- Fe1 Te6 Ti3 (R$\bar{3}$, No. 148): LDA theoretical band gap 0.00 eV
- Ag1 Al1 S2 (P3m1, No. 156), uniaxial strain ∥ [11$\bar{2}$0]: +0.5%: HSE06 theoretical band gap 2.86 eV [expt.: unstrained Ag1 Al1 S2 (I-42d): band gap 3.19 eV (single crystal, 300 K, thermoreflectance)]
- Rh1 Ta1 (Pm$\bar{3}$m, No. 221), in the unit cell of ScRh: r2SCAN theoretical band gap 0.00 eV [expt.: unstrained Rh1 Ta1 (phase not stated): band gap 0 eV (a metal, no gap)]
- Pb1 Se3 Sn1 Zn1 (P3m1, No. 156): r2SCAN theoretical band gap 0.77 eV
- MnRhAs (P-62m), spins 120° order: PBEsol theoretical band gap 0.00 eV
- Cd1 Cl6 Cs1 In1 (P312, No. 149), in the unit cell of CsGaCdCl$_6$: HSE06 theoretical band gap 5.19 eV
- Ag2 S1 Se3 Si1 Zn1 (Cm, No. 8): PBEsol+SOC theoretical band gap 0.45 eV
- CrS (P63/mmc): vdW-DF-cx (remark: not the ground state) theoretical band gap 0.00 eV
- Fe6 Ge4 Si2 Ti1 (P6/mmm, No. 191): HSE06 theoretical band gap 0.00 eV
- 4H-GeC (P6$_3$mc, No. 186), uniaxial strain ∥ [0001]: -4.5%: LMBJ theoretical band gap 2.50 eV
- Ba2BiTaO6 (C2/m), -3% uniaxial strain along [010]: PBEsol theoretical band gap 2.15 eV [expt.: Ba2BiTaO6 (R-3): band gap 3.2 eV (film, 40 nm, optical absorption)]
- orthorhombic Bi$_2$Se$_3$, +1.5% biaxial strain parallel to (001): GW (G₀W₀@r2SCAN) (remark: doubtful: the step to a band edge, which was taken from another method's bands, may not hold here) theoretical band gap 1.40 eV [expt.: unstrained Bi2Se3 (tetradymite, R-3m): band gap 0.27 eV (298 K)]
- LaInHgS3 (Cmcm), +1% uniaxial strain along [100], other dimensions held: HSE06 theoretical band gap 1.33 eV
- Si4AsN3O2 (P1), P1 order with 54% unlike pairs: HSE12 theoretical band gap 4.76 eV
- Ru2Pt4CoCu (C222): HSE06 theoretical band gap 0.00 eV
- ordered SrSi$_{0.5}$Ge$_{0.5}$H$_6$ (R$\bar{3}$m, No. 166), +2.4% biaxial strain parallel to (0001): r2SCAN theoretical band gap 1.44 eV
- MgB2GeO6 (R-3), +1.5% shear strain between [1-100] and [0001]: GW (G₀W₀@r2SCAN) theoretical band gap 7.64 eV
- S4 Se1 Ti1 (P2/m, No. 10), -3.6% biaxial strain parallel to (100): HSE06+D3 theoretical band gap 1.01 eV
- Ca1 Ga4 O7 (C2/c, No. 15), uniaxial strain ∥ [100]: +0.8%: HSE06 theoretical band gap 4.44 eV
- Mo2 Re1 S8 W1, ultrathin sheet, uniaxial ε = -1% along the shortest lattice translation: r2SCAN+rVV10 theoretical band gap 0.00 eV
- I2 S2 Zr1 (P$\bar{1}$, No. 2), +1% biaxial strain parallel to (001): ωB97X theoretical band gap 6.79 eV
- LiCa5Hg5Sn (Imm2): HSE06 theoretical band gap 0.00 eV
- Fe1 Zn6 (Fm$\bar{3}$m, No. 225), FM: HSE06 theoretical band gap 0.00 eV
- scheelite SrWO$_4$ (I4$_1$/a, No. 88), uniaxial strain ∥ [110]: -1.5%: DD-RSH-CAM theoretical band gap 7.75 eV
- ordered LiTa$_{0.5}$Nb$_{0.5}$O$_3$ (Imm2, No. 44): r2SCAN theoretical band gap 3.10 eV
- Hf2MnIn (P4/mmm): PBEsol theoretical band gap 0.00 eV
- Ag1 Au4 (I4/m, No. 87): HSE06 theoretical band gap 0.00 eV
- C12H8AgN5O3 (C2): r2SCAN theoretical band gap 1.92 eV
- Ge2 O7 Sc2 (C2/m, No. 12), in the unit cell of Sc$_2$Si$_2$O$_7$: B3LYP theoretical band gap 6.91 eV
- orthorhombic tridymite (SiO$_2$) (C222$_1$, No. 20), uniaxial strain ∥ [100]: +2%: r2SCAN theoretical band gap 6.22 eV [expt.: unstrained SiO2 (amorphous, fused silica): band gap 8.9 eV]
- Cd1 O4 Sn1 Zn2 (P2/m, No. 10): r2SCAN theoretical band gap 0.18 eV
- AgCuInTe3 (Cm): HSE06 theoretical band gap 0.00 eV